{"compound": "PdNiSi2", "space_group": "Pmn2_1, No. 31", "system": "-3.6% (010) biaxial strain, out-of-plane dimension fixed", "method": "PBEsol", "calculated band gap [eV]": 0.00}
{"compound": "MgCoAu", "space_group": "Amm2, No. 38", "method": "r²SCAN", "calculated band gap [eV]": 0.00}
{"compound": "Ga2S3", "space_group": "Imm2", "method": "GW (G0W0 from PBE)", "calculated band gap [eV]": 2.88, "experiment": "Ga2S3 (Cc): band gap = 3.4 eV"}
{"compound": "Ba2LaTaO6", "space_group": "Fm-3m, No. 225", "method": "HSE06@PBE", "calculated band gap [eV]": 5.24}
{"compound": "perovskite BaZrS3", "space_group": "Pnma, No. 62", "method": "PBEsol", "calculated band gap [eV]": 0.91, "experiment": "band gap = 1.85 eV (distorted perovskite, ceramic, optical measurement)"}
{"compound": "zinc-blende BeS", "system": "uniaxial strain ε = -1.5% along [001]", "method": "LDA", "calculated band gap [eV]": 2.63, "experiment": "unstrained BeS (F-43m): band gap = 5.5 eV"}
{"compound": "high quartz (SiO2)", "system": "uniaxial strain ε = +2% along [0001]", "method": "HSE06@PBE", "calculated band gap [eV]": 7.48, "experiment": "unstrained SiO2 (phase not stated): band gap = 9.0 eV (300 K)"}
{"compound": "Sn", "space_group": "P4/nmm, No. 129", "method": "PBEsol", "calculated band gap [eV]": 0.00, "experiment": "Sn (Fd-3m): band gap = 0 eV (at an unstated temperature)"}
{"compound": "LaYO3", "space_group": "P3m1, No. 156", "system": "in the unit cell of LaScO3", "method": "LDA", "calculated band gap [eV]": 4.08}
{"compound": "AlIn2Ga3N6", "space_group": "Cm, No. 8", "system": "uniaxial strain ε = +1.5% along [100]", "method": "GLLB-SC", "calculated band gap [eV]": 1.90}
{"compound": "ordered In0.75Ga0.25Te0.25Se0.75", "space_group": "P3m1, No. 156", "system": "under biaxial strain of +2.4% in the (0001) plane", "method": "HSE06@PBE", "remark": "doubtful: the gap is so narrow that the bands may be crossed or inverted", "calculated band gap [eV]": 0.06}
{"compound": "ordered GeS0.5Se0.5", "space_group": "Pmn2_1, No. 31", "system": "shear strain of +2.4% between the [100] and [001] directions", "method": "GW (G0W0 from PBE)", "calculated band gap [eV]": 1.30, "experiment": "unstrained GeS0.5Se0.5 (alloy, Pnma): band gap = 1.28 eV (optical absorption)"}
{"compound": "Cd2PI", "space_group": "R3m", "system": "-1.5% biaxial strain in the (0001) plane, other dimensions held", "method": "r2SCAN+rVV10", "calculated band gap [eV]": 0.39}
{"compound": "VGa3", "space_group": "Pm-3n, No. 223", "method": "PBE", "remark": "not the ground state", "calculated band gap [eV]": 0.00}
{"compound": "ordered In0.25Ga0.5Al0.25Sb", "space_group": "R3m, No. 160", "system": "uniaxial strain ε = +3% along [0001]", "method": "r²SCAN", "remark": "doubtful: the gap is so narrow that the bands may be crossed or inverted", "calculated band gap [eV]": 0.05}
{"compound": "CaGe3Se2S2", "space_group": "P4/mmm, No. 123", "system": "in the unit cell of CaSn3Se2S2", "method": "LDA", "calculated band gap [eV]": 0.35}